Computed values

| Formula | Symmetry | Case | Functional | Result | measured |
|---|---|---|---|---|---|
| Sb3NbO7 | No. 20 | - | HSE06 hybrid DFT | calculated minimum direct band gap 2.173 eV; harmonic mean of the directional hole effective masses 0.894 m_0 | - |
| CuNCO | No. 11 | under biaxial strain of +1.5% in the (001) plane, other dimensions fixed | TPSSh | calculated minimum direct band gap 4.116 eV | - |
| Hf2ZrTiO8 | No. 111 | under biaxial strain of +1% in the (001) plane, other dimensions fixed | r2SCANh | calculated minimum direct band gap 4.805 eV | - |
| Cd2ZnSSe2 | No. 36 | +2.4% uniaxial deformation along [100] | mBJ | calculated minimum direct band gap 2.364 eV | - |
| Li2TiF6 | P42/mnm | at 3 GPa | evGW@r2SCAN | calculated minimum direct band gap 11.27 eV | - |
| InAl3P4 | No. 38 | (100) plane strained biaxially by +1% | GW (G0W0@LDA) | calculated minimum direct band gap 2.133 eV | - |
| Zr4Pt4SnGeSi2 | Pm | +2.4% uniaxial strain along [001] | GW (G0W0@r2SCAN) | calculated minimum direct band gap 1.490 eV | - |
| PbTi2SnO6 | No. 38 | uniaxial ε_[100] = -1.5%, ε_⊥ = 0 | DD-r2SCANH | calculated minimum direct band gap 2.858 eV | - |
| Cu2SiSe3 | No. 36 | - | revPBE0 | calculated minimum direct band gap 2.474 eV; median optical transition energy 6.120 eV | - |
| Y6WO12 | No. 148 | - | HSE06 hybrid DFT | calculated minimum direct band gap 4.562 eV; median optical transition energy 10.28 eV | - |
| MgCdZn5O7 | R3m | - | HSE06 hybrid DFT | calculated minimum direct band gap 1.962 eV | - |
| wurtzite LiCl | - | - | HSE06@PBE | calculated minimum direct band gap 7.296 eV | LiCl (NaCl structure, Fm-3m): band gap 9.5 eV (approximate value) |
| alpha-SrSiO3 | - | +1.2% uniaxial deformation along [010] | HSE06 hybrid DFT | calculated minimum direct band gap 6.457 eV | - |
| Ba8Sn3GeP8 | No. 1 | - | HSE06 hybrid DFT | calculated minimum direct band gap 0.935 eV | - |
| AgAsSeS | R3m | - | HSE06 hybrid DFT | calculated minimum direct band gap 1.405 eV | - |
| Cd2HgZnS4 | No. 6 | (001) plane strained biaxially by -3% | HSE06@PBE | calculated minimum direct band gap 1.712 eV | - |
| Cu3NbSe4 | No. 121 | - | DFT (PBEsol) | calculated minimum direct band gap 0.352 eV | Cu3NbSe4 (P-43m): smallest direct gap 2.45 eV (powder, optical absorption) |
| BiAs7Se12 | No. 6 | - | HSE06+D3(BJ) | calculated minimum direct band gap 1.219 eV; harmonic mean of the directional hole effective masses 0.714 m_0 | - |
| ScO2 | No. 12 | - | HSE06 hybrid DFT | calculated minimum direct band gap 5.406 eV | - |
| TlMgSbBr6 | No. 149 | under 1 GPa | DD-RSH-CAM | calculated minimum direct band gap 4.083 eV | - |
| Sn4Cd2S3Te3 | No. 6 | - | HSE06 hybrid DFT | calculated minimum direct band gap 0.294 eV | - |
| Zr3Se5Te | No. 146 | - | HSE03 | calculated minimum direct band gap 1.335 eV | - |
| PbGaBO4 | No. 62 | - | GW (G0W0@r2SCAN) | calculated minimum direct band gap 4.772 eV | - |
| CdZnSSe | P63mc | -1% biaxial strain in the (10-10) plane | HSE06 hybrid DFT | calculated minimum direct band gap 2.264 eV; strain energy 1.787 meV/atom; average of the two in-plane principal stresses (tension taken as positive) -0.982 GPa | Cd0.5Zn0.5S0.5Se0.5 (wurtzite, P63mc): band gap 2.45 eV (film, 300 K, optical transmission) |
| KLaCl4 | No. 123 | fixed KLaBr4 cell | RS-DDH | calculated minimum direct band gap 7.065 eV | - |
| 3R-MoSe2 | - | +2% uniaxial deformation along [0001] | HSE06+D3 | calculated minimum direct band gap 2.052 eV; harmonic mean of the directional hole effective masses 0.942 m_0 | MoSe2 (P63/mmc): hole mass 0.6 m_e (monolayer, 80 K, micro-ARPES); unstrained MoSe2 (2H, P63/mmc): smallest direct gap 1.69 eV (single crystal, 77 K, A exciton series limit, E perpendicular to c, exciton absorption series) |
| C6H6N2OS2 | No. 4 | under 2 GPa | rVV10 | calculated minimum direct band gap 1.516 eV | - |
| TeSe3O | No. 1 | under 4 GPa | r2SCAN meta-GGA | calculated minimum direct band gap 1.286 eV | - |
| scheelite-type LuVO4 | No. 88 | +2.4% uniaxial deformation along [100] | rSCAN | calculated minimum direct band gap 2.770 eV | unstrained LuVO4 (I41/amd): band gap 3.79 eV (normal-incidence reflectance maximum) |
| Al2PAs | No. 160 | under biaxial strain of -2.4% in the (10-10) plane, other dimensions fixed | HSE06 hybrid DFT | calculated minimum direct band gap 2.836 eV; strain energy 20.13 meV/atom; average of the two in-plane principal stresses (tension taken as positive) -5.452 GPa | - |
| C4Cl3CoO4Si | No. 146 | -1.5% uniaxial deformation along [11-20] | DD-PBE0 | calculated minimum direct band gap 7.446 eV | - |
| Sc2GeBr2 | No. 166 | - | HSE06+D3(BJ) | calculated minimum direct band gap 1.077 eV | - |